Crystal & Space group & Case & lab value & Functional & Calculated smallest direct gap [eV] \\
\hline
Mg2Cd3SeTe4 & I-4m2, #119 & 4 GPa & - & LDA (VWN) & 1.058 \\
GaInCdSe2Te2 & C2, #5 & -1.2% uniaxial deformation along [001] & - & TASK & 2.073 \\
intermetallic HfPdPb & F-43m, #216 & - & - & DFT-r2SCAN & 1.480 \\
calcium copper zinc phosphide (Ca3Cu2Zn2P4) & P-3m1, #164 & -4.5% [0001] uniaxial strain, lateral dimensions fixed & - & DFT-HSE06 & 1.002 \\
TlCdAs3O6 & R3, #146 & - & - & DFT-HSE06 & 4.111 \\
AlGa2P2As & Cm, #8 & - & - & DFT-HSE06 & 2.382 \\
magnesium cadmium oxide (MgCdO2) & Pmmn, #59 & - & - & DFT-r2SCAN & 2.198 \\
Ga2CO & P-4m2, #115 & at the lattice parameters of Al2CO & - & DFT-PBEsol & 1.095 \\
indium aluminum nitride (In2AlN3) & P-3m1, #164 & +1.6% (0001) biaxial strain & - & DFT-PBEsol & 1.078 \\
Rb4SeTe & P4/mmm, #123 & at the lattice parameters of K4SeTe & - & evGW@r2SCAN & 4.224 \\
Be3MgSeTe3 & R3m & - & - & DFT-PBEsol & 1.490 \\
rubidium vanadium chloride (RbVCl6) & R-3, #148 & - & - & DFT (LDA) & 0.821 \\
magnesium silver chloride (MgAgCl3) & P-31m, #162 & - & - & DFT-HSE06 & 4.700 \\
lithium aluminum selenide (LiAlSe2) & P-3m1, #164 & at the lattice parameters of LiAlS2 & unstrained LiAlSe2 (Pna21): band gap 3.6 eV (powder, optical band gap) & AM05 & 2.747 \\
Rb2Li2ThO4 & C2/m & - & - & rMS-RPBEl & 3.955 \\
β-cristobalite AlPO4 & - & - & - & DFT-PBEsol & 5.461 \\